DFT results

With G₀W₀@PBE, we obtain for Cd2SnO4 (Pbam) (on the r2SCAN structure) a calculated electronic band gap of 1.84 eV. Calculations on CsCl-type CsBr (Pm$\bar{3}$m) (after r2SCAN+rVV10 structural relaxation) with DD-r2SCANH with spin-orbit coupling yield a calculated minimum vertical gap between the valence and conduction bands of 7.28 eV. In the lab, CsBr (Pm-3m) shows a band gap of 7.3 eV. With GGA-PBE, we obtain for cubic Fe$_5$Y$_3$O$_{12}$ (Ia$\bar{3}$d) a bulk elastic modulus of 146 GPa. Measurements on it find a bulk modulus of 163.97 GPa (garnet, cubic, 293 K, adiabatic, from single-crystal elastic constants, ultrasonic pulse). Calculations on Lu (P63/mmc) with r²SCAN yield a cell parameter a of 3.487 Å and a lattice constant c of 5.628 Å. Experiment gives it a = 3.51, c = 5.56 Å (hexagonal). Calculations on cubic Fe$_3$Si (Fm$\bar{3}$m) with GGA-PBE yield a spin moment of iron of 2.53 Bohr magnetons. Experimentally, it has an ordered moment of 1.35 μB (DO3 ordered, for Fe, polarized neutron diffraction). With HSE, we obtain for kesterite Cu2ZnGeS4 (I-4) (on the r2SCAN structure) a calculated minimum vertical gap between the valence and conduction bands of 1.91 eV. Experiment gives it a band gap of 2.25 eV (single crystal, spectroscopic ellipsometry at room temperature). With rev-vdW-DF2, we obtain for inverse Heusler GaCoFe$_2$ a volume per atom of 11.5 Å³/atom. Experimentally, GaCoFe2 (Fm-3m) has a volume of 11.99 Å³/atom (diffraction). With OFR2, we obtain for hexagonal Lu$_5$Si$_3$ (P6$_3$/mcm) a volume per atom of 21.9 Å³/atom. As measured, Lu5Si3 (P63/mcm) has a volume of 22.35 Å³/atom (diffraction). Calculations on triclinic NbI$_5$ (P$\bar{1}$) with optB88-vdW yield a calculated minimum vertical gap between the valence and conduction bands of 0.77 eV. Calculations on PdI2O6 (#61) (geometry optimized at the r²SCAN+rVV10 level) with evGW0 yield a calculated electronic band gap of 3.17 eV. With G₀W₀@r2SCAN, we obtain for monoclinic LiH$_3$Se$_2$O$_6$ (Pc) (geometry optimized with r2SCAN) a calculated minimum vertical gap between the valence and conduction bands of 7.34 eV. In experiments on it, the optical gap is 4.9 eV (single crystal, 293 K, optical absorption edge). With r2SCANh, we obtain for antifluorite Rb$_2$O a cell parameter a of 6.731 Å. Measurements on Rb2O (Fm-3m) find a = 6.76 Å (anti-fluorite, 298 K). Calculations on fluorite-type SrF$_2$ with vdW-DF3-opt2 (remark: without LO-TO splitting) yield a highest Γ-point phonon frequency of 288 cm^-1. Experiment gives SrF2 (Fm-3m) a highest zone-centre phonon of 383 cm⁻¹ (fluorite, 300 K). Calculations on orthorhombic SrO$_2$H$_2$ (Pnma) with GGA-PBE yield a volume per atom of 12.1 Å³/atom. Calculations on trigonal Zn$_2$CaN$_2$ (P$\bar{3}$m1) with LAK yield a volume per atom of 12.7 Å³/atom. With revPBE+D3, we obtain for orthoferrite FeTbO$_3$ (remark: 4f moments left out) a spin moment of iron of 3.55 Bohr magnetons. As measured, FeTbO3 (Pnma) has an ordered moment of 4.8 μB (orthorhombic perovskite, for Fe, neutron diffraction). Calculations on C15 Ir$_2$Y with SCAN yield a volume per atom of 17.5 Å³/atom. In the lab, it shows a volume of 17.58 Å³/atom (diffraction). Calculations on ε-FeSi with vdW-DF3-opt2 yield an orientation-averaged shear modulus G of 144 GPa, a tensile modulus (isotropic) of 355 GPa, an isotropic Poisson's ratio of 0.233, a second-order elastic constant C$_{11}$ of 390 GPa, a second-order elastic constant C$_{12}$ of 138 GPa and a second-order elastic constant C$_{13}$ of 138 GPa. When it is measured, the shear modulus is 116.5 GPa (ultrasonic interferometry with synchrotron X-rays), the Young's modulus is 310 GPa, the C11 is 346.3 GPa (single crystal, 6.5 K, ultrasonic pulse-echo) and the C12 is 112.9 GPa (single crystal, 292.8 K, ultrasonic pulse-echo). Calculations on monoclinic CoPS$_3$ (C2/m) with r2SCAN+D3 (remark: D3 may have made this false) yield a volume per atom of 18.8 Å³/atom. Calculations on cattierite (CoS$_2$) with r2SCANh yield a magnetic moment of 0.33 μB per atom. When CoS2 (Pa-3) is measured, the saturation moment per atom is 0.2933 μB (single crystal, 4.2 K, magnetization). Calculations on T′-CuNd2O4 with RPBE yield a cell parameter a of 4.016 Å and a lattice constant c of 12.504 Å. Experiment gives it a = 3.944 Å (tetragonal). Calculations on monoclinic Mn$_2$Al$_3$Si$_3$O$_{14}$H$_3$ (P2$_1$/m) with r2SCAN+D3 (remark: D3 may have made this false) yield an orientation-averaged shear modulus G of 86.0 GPa, a tensile modulus (isotropic) of 216 GPa, an isotropic Poisson's ratio of 0.258, a second-order elastic constant C$_{11}$ of 240 GPa, a second-order elastic constant C$_{12}$ of 97.5 GPa and a second-order elastic constant C$_{13}$ of 88.7 GPa. Calculations on NaCrSi2O6 (C2/c) with PBE0 yield a bulk elastic modulus of 133 GPa. In experiments on NaCrSi2O6 (C2/c), the bulk modulus is 127.5 GPa (single crystal, single-crystal X-ray P-V data to 9.28 GPa). With B3LYP, we obtain for orthorhombic SnMgSrSe$_4$ (Fdd2) a calculated minimum vertical gap between the valence and conduction bands of 3.07 eV.